DFT results

Task: estimate the GGA-PBE result for B1 N2 Sc1 (space group Cm) ((001) biaxial strain, ε = +2%).
Answer: longest B–neighbour distance in the first coordination sphere 1.706 Å and lattice strain perpendicular to the (001) planes -1.686 %

Q: What does PET-MAD-S 1.6 (machine-learned potential) give for Sn2SiGeO8 (space group P1)?
A: The atomic volume is 17.9 A^3/atom.

Q: What does DFT-LDA give for I4 Sn1 (space group P-43m)?
A: The atomic volume is 41.6 A^3/atom.
As measured, I4 Sn1 (Pa-3) has a volume of 46.07 Å³/atom (diffraction).

Q: What does GGA-PBEsol give for ordered Hf0.5Zr0.5O2 (space group Pc) ((001) biaxial strain, ε = -4.5%)?
A: The strain energy E_s is 72.56 meV atom⁻¹ and the mean in-plane normal stress in the tension-positive convention is -24.03 GPa.

Task: estimate the rigid-ion Morse (force field) result for Li2 O4 Si1 Sr1 (space group P3_121).
Answer: atomic volume 11.7 A^3/atom

Task: estimate the WC+SOC result for Pt (space group Fm-3m).
Answer: average DOS within approximately ±0.2 eV of the Fermi level 1.604 states/eV per atom and Fermi-surface average of v_F 4.004 10⁵ m/s

Q: What does GGA-PBEsol give for Hf2 N2 O1 (space group C2/c) ((001) biaxial strain, ε = -1%)?
A: The electron effective mass is 0.68 m_e.

Task: estimate the GGA-PBEsol result for ordered Hf0.5Ti0.5Ge (space group Pmma).
Answer: atomic volume 17.0 A^3/atom